Simulation summary

SnSSe in P63mc was studied in PET-MAD-S 1.6+D3(BJ) (machine-learned potential), where its volume equals 24.4 Å³/atom.

As measured, Cd2IP3 (C2/c) has a = 8.255, b = 9.304, c = 7.514 Å (on the paper's own axes). Cd2IP3 in C2/c was studied in r²SCAN, where its lattice constant a equals 8.321 Å, its lattice constant b equals 9.357 Å, its lattice constant c equals 7.568 Å, its density equals 5.082 g/cm³, its mean distance to the nearest neighbour equals 2.470 Å and its β of the conventional cell equals 99.51 °.

Within PET-OMat-S (machine-learned potential), Pb4S4Se3Sn4Te in R3m is found to have a shear modulus (Hill average) of 16.62 GPa, a Young's modulus (Hill average) of 42.59 GPa, an elastic constant C11 of 64.28 GPa, an elastic constant C12 of 20.50 GPa, an elastic constant C13 of 23.11 GPa and an elastic constant C33 of 37.96 GPa.

Al3As2GaN2 in Fmm2 was studied in revPBE+D3(BJ), where its volume equals 15.5 Å³/atom.

The (100) surface of Ag2NiSn in P4/nmm (8.4 Å film) was studied in WC (remark: doubtful: it includes the strain energy of another functional's geometry), where its surface energy equals 1.09 J/m2.

As measured, SnS (Pnma) has a band gap of 1.06 eV (single crystal, XPS and inverse photoemission). Within PBE, tin(II) sulfide (SnS) in Pnma is found to have a calculated band gap of 0.96 eV.

The (11-20) facet of C2FSc3 in P-3m1 (film 6.6 angstroms in thickness) was studied in rSCAN (remark: doubtful: it includes the strain energy of another functional's geometry), where its surface energy equals 2.12 J/m2.

The (11-20) facet of lanthanum yttrium oxide (LaYO3) in P3m1 (film 7.6 angstroms in thickness) was studied in vdW-DF-cx, where its electron affinity equals 1.87 eV.